First-principles data

HISS gives ZnPt2In in Pmm2, No. 25 a calculated band gap of 0.00 eV.
M05-2X gives ordered Si0.5Ge0.5O2 in C2221, No. 20 a calculated band gap of 9.89 eV.
HSEsol+SOC predicts that IrPdCuGa in F-43m, No. 216 (-1% isotropic strain within the (001) plane) has a calculated band gap of 0.00 eV.
DD-RSH-CAM predicts that KBiSe2 in R3m (at 3 GPa) has a calculated band gap of 1.89 eV. Experiment gives KBiSe2 (R-3m) at ambient pressure a band gap of 1.09 eV (powder, diffuse reflectance).
r2SCAN+SOC gives HfAuCuAl in F-43m, No. 216 (using the HfIrCuAl cell parameters) a calculated band gap of 0.00 eV.
HSE06 hybrid DFT gives orthorhombic CaF2 a calculated band gap of 9.97 eV. Measurements on CaF2 (Fm-3m) find an optical gap of 11.11 eV (single crystal, synchrotron normal-incidence reflectance).
HSE06 hybrid DFT gives Hf2Ge in I4/mcm (+4.5% uniaxial strain along [100], other dimensions held) a calculated band gap of 0.00 eV. In experiments on unstrained Hf2Ge (I4/mcm), the band gap is 0 eV (metallic, no gap).
GW (G0W0@r2SCAN) predicts that NaHS in I4/m, No. 87 (-1.2% isotropic strain within the (001) plane) has a calculated band gap of 5.02 eV.
HSE06 hybrid DFT gives Ta4ZrTi3Si4 in C2/m a calculated band gap of 0.00 eV.
HSE06 hybrid DFT gives HfNiSi in I4/mmm, No. 139 a calculated band gap of 0.00 eV.
r2SCAN+rVV10 gives K2LiScI2Br4 in I4/m, No. 87 (+1.5% biaxial strain in (110), no Poisson relaxation) a calculated band gap of 3.22 eV.
evGW0@r2SCAN gives Zn2GeSiN4 in I-42m, No. 121 (uniaxial strain ε = -3% along [001]) a calculated band gap of 3.62 eV.
vdW-DF3-opt1 gives ordered Ti0.5Zr0.5Ni in Amm2, No. 38 (using the ScZrNi2 cell parameters) a calculated band gap of 0.00 eV.
HSE06 hybrid DFT gives TlMgGaI2Br4 in C2, No. 5 (using the TlMgInI2Br4 cell parameters) a calculated band gap of 2.76 eV.
HSE06 hybrid DFT gives Ta2O5 in Pmmn (at 10 GPa) a calculated band gap of 3.70 eV. In experiments on Ta2O5 (phase not stated) at ambient pressure, the band gap is 4.0 eV (approximate).
HSE06 hybrid DFT gives zinc-blende AlAs (+1% biaxial strain in (111), no Poisson relaxation) a calculated band gap of 2.10 eV. Measurements on unstrained AlAs (cubic, F-43m) find a band gap of 2.16 eV (indirect).
HSE06 hybrid DFT predicts that Hf2GeAs3 in P-4m2 has a calculated band gap of 0.00 eV.
GW (G0W0@HSE06) predicts that monoclinic ZrO2 in P21/c, No. 14 (uniaxial strain ε = -3.6% along [010]) has a calculated band gap of 5.99 eV. When unstrained ZrO2 (P21/c) is measured, the band gap is 5.5 eV.
DFT-LDA predicts that BiSc3Se6 in Pm, No. 6 has a calculated band gap of 1.02 eV.
r2SCAN50 predicts that BaSrCaF6 in Imm2, No. 44 has a calculated band gap of 12.46 eV.
HSE06 hybrid DFT gives ScAgAlSn in Pmmm (on the lattice of ScAgGaSn) a calculated band gap of 0.00 eV.
HSE06 hybrid DFT predicts that MgTiTeO6 in P312, No. 149 has a calculated band gap of 4.06 eV.
r2SCAN meta-GGA predicts that Ac2Lu2Te3S3 in Cm, No. 8 has a calculated band gap of 0.69 eV.
DFT (PBEsol) predicts that InAl2BP4 in R3m, No. 160 has a calculated band gap of 0.28 eV.
HSE12 gives Sc2PN in P4/mmm, No. 123 a calculated band gap of 0.00 eV.
HSE06 hybrid DFT predicts that TaAg3Zn2 in P4/mmm, No. 123 has a calculated band gap of 0.00 eV.
WC predicts that Zr4AlC2As in P-6m2, No. 187 has a calculated band gap of 0.00 eV.
DFT (PBEsol) predicts that LuAuOS in Cmme (remark: doubtful: the gap is so narrow that the bands may be crossed or inverted) has a calculated band gap of 0.09 eV.
DFT-LDA predicts that Ir2PtNiAl2 in P4mm, No. 99 has a calculated band gap of 0.00 eV.
HSE06 hybrid DFT gives Al3AsSb2 in P3m1 (-2.4% biaxial strain in the (0001) plane) a calculated band gap of 1.23 eV.
HSE06 hybrid DFT predicts that SrCd2Bi2 in P-3m1, No. 164 has a calculated band gap of 0.00 eV.
r2SCAN+rVV10 gives ReSTe in P-6m2, No. 187 a calculated band gap of 0.00 eV.